Calculated properties

We ran vdW-DF3-opt1 on Al5Ni2Hf [#139] (-3% biaxial strain in the (001) plane) and found that its volume is 13.8 Å³/atom. When NaCl-type tin monoselenide (at 2 GPa) is calculated with B3PW91, the volume is 26.4 Å³/atom. Measurements on SnSe (Fm-3m) at ambient pressure find a volume of 27.27 Å³/atom (diffraction). We ran DFT-PBEsol on NbSrO3 [#186] (at 15 GPa) and found that its volume is 12.4 Å³/atom. Measurements on NbSrO3 (Pnma) at ambient pressure find a volume of 13.07 Å³/atom (diffraction). We ran DFT (r2SCAN) on Ga5N2PSb2 [#160] and found that its volume is 19.6 Å³/atom. When CH4N2S [Pmc21] (at 4 GPa) is calculated with r2SCAN+D3(BJ)-ATM, the volume is 8.7 Å³/atom. We ran MACE-MPA-0 (machine-learned potential) on Ti2ZrHfN4 [#160] (at 9 GPa) and found that its volume is 10.4 Å³/atom. We ran DFT (r2SCAN) on Zn2Au2Ca3Sb4 [#164] and found that its volume is 25.8 Å³/atom. We ran hybrid DFT (HSE06) on VNa2LiSe4 [#121] and found that its volume is 25.6 Å³/atom.